1. HgZnSSe in P3m1: PBE ΔH_f -0.42 eV per atom
2. fluorite calcium fluoride: revPBE electron effective mass 0.56 m₀
3. AlIn2N3 in Cmc2_1, under biaxial strain of +1% in the (001) plane: SevenNet-0 (machine-learned potential) volume per atom 14.2 A^3/atom
4. HfO2 in Pca21: r2SCAN volume per atom 11.1 A^3/atom [experimental value: HfO2 (P21/c): volume = 11.53 Å³/atom (diffraction)]
5. MoW3O12 in P4mm, under an applied pressure of 16 GPa: LDA volume per atom 12.7 A^3/atom
6. TaTiGe2Si2 in C2: PBEsol cell parameter a 4.869 Å, b-axis length 8.417 Å, c lattice constant 4.978 Å, mass density 8.025 g/cm³, mean nearest-neighbour distance 2.573 Å, conventional-cell β 119.2 deg
7. Al2InAs3 in P3m1: PBEsol calculated direct band gap 0.790 eV
8. Al3InSc4N8 in C2/m, under uniaxial strain of +1% in the [100] direction, other dimensions fixed: PBE electron effective mass 0.47 m₀
9. HgCd2STe2 in Imm2, under uniaxial strain of +1.6% in the [001] direction, other dimensions fixed: PBEsol strain energy E_s 1.124 meV/atom, uniaxial stress (+ tensile, − compressive) 0.865 GPa
10. MgSnN2 in P3m1, on the lattice of MgGeN2: vdW-DF-C09 calculated band gap E_g 0.23 eV [experimental value: unstrained MgSnN2 (alloy, Fm-3m): band gap = 2.3 eV]
11. MnS2O6 in P2_1/c: PBE+U volume per atom 15.0 A^3/atom
12. CrVRb2F8 in P2/c: r2SCAN net magnetization 0.42 μ_B/atom
13. bismuth ferrite in R3c, spin polarization neglected: r2SCAN electronic density of states near the Fermi level (within about 0.2 eV) 0.839 states/eV per atom
14. HfZrSi2 in P2_1/m, at the lattice parameters of ZrTiSi2: PBEsol electronic density of states near the Fermi level (within about 0.2 eV) 0.238 states/eV per atom
15. sodium lanthanum titanate in P4/mmm: MACE-MPA-0 (machine-learned potential) Voigt–Reuss–Hill shear modulus 95.51 GPa, Hill-averaged Young's modulus 245.2 GPa, elastic tensor component C11 330.6 GPa, elastic tensor component C12 100.6 GPa, elastic tensor component C13 130.3 GPa, elastic tensor component C33 319.4 GPa
16. fluorite zirconia: PBEsol hole effective mass (harmonic mean over directions) 0.698 m₀